DFT results

formula & space group & case & theory & result & lab value \\
\hline
C₂H₆Cl₅SeTa & No. 36 & at 0.5 GPa & HSE06+D3 & calculated min. direct gap 3.276 eV; harmonic average of the effective mass of holes over crystal directions 4.857 mₑ & - \\
Al₃Ca₃NbO₁₄Sn₂ & No. 150 & - & HSE & calculated min. direct gap 4.867 eV & - \\
CaGe₄O₉ & No. 5 & - & HSE & calculated min. direct gap 5.135 eV & - \\
rhombohedral KNbO₃ & - & +2% biaxial strain in the (10-10) plane & GGA-PBEsol & calculated min. direct gap 3.027 eV & - \\
GeSSe₃Sn & No. 156 & +2.4% biaxial strain in the (0001) plane & HSE12s & calculated min. direct gap 1.128 eV & - \\
Cd₅HgS₅Te & No. 156 & at 8 GPa & HSE & calculated min. direct gap 0.502 eV & - \\
Se₄TiZn₂ & No. 121 & - & evGW0@PBEsol & calculated min. direct gap 2.992 eV & - \\
Al₂Ca₂Se₃Te₂ & No. 164 & - & HSE06+D3 & calculated min. direct gap 2.637 eV & - \\
MgZn4Se4Te & R3m & on the lattice of CdZn4Se4Te & HSE & calculated min. direct gap 1.308 eV & - \\
BiSbSe₃ & No. 11 & - & evGW@r2SCAN & calculated min. direct gap 0.899 eV & - \\
C30H20 & P-1 & at 1 GPa & HSE06+D3 & calculated min. direct gap 2.113 eV & - \\
Ca₄ClHN₂ & No. 166 & on the lattice of Sr4N2HCl & evGW0@r2SCAN & calculated min. direct gap 3.343 eV & - \\
Bi₂N₂OSTh₄ & No. 21 & +1.5% biaxial strain in the (100) plane & r2SCAN-L & calculated min. direct gap 0.396 eV & - \\
F₆Na₂Ti & No. 162 & on the lattice of Ag2TiF6 & HSE & calculated min. direct gap 7.008 eV & - \\
B₂KO₆Sb & No. 148 & - & HSE & calculated min. direct gap 6.045 eV; Hill shear modulus 38.57 GPa; polycrystalline Young's modulus (Hill) 96.02 GPa; C11 200.7 GPa; C12 32.93 GPa; C13 34.10 GPa & - \\
orthorhombic BaSi₂ & - & at 8 GPa & HSE & calculated min. direct gap 1.107 eV & BaSi2 (Pnma): smallest direct gap = 1.39 eV (film, 500 nm, 295 K, direct absorption edge from photocurrent spectrum) \\